Calculated properties

Crystal  Symmetry  Theory  E_f [eV/atom]  experiment
orthoferrite SmFeO₃  Pnma  HSE  -2.73  formation enthalpy = -1367 kJ/mol, or -2.834 eV/atom (compiled experimental thermochemistry)
GdPdBi  F-43m  optB86b-vdW  -0.94  -
RbPb2Cl5  P21/c  HSE06+D3  -1.59  -
Pb₂V₂O₅(SeO₃)₂  P1̄  BLYP  -1.62  -
monoclinic WO₂  -  r2SCAN+rVV10, corrected for spin-orbit coupling  -2.12  formation enthalpy = -2.04 eV/atom (monoclinic)
Ba₂SmInSe₅  Cmc2₁  optB86b-vdW  -1.69  -
La4Cu6MnS10  P-1  r2SCANh  -1.50  -
Li₂PbGeS₄  I4̄2m  r2SCANh  -0.97  -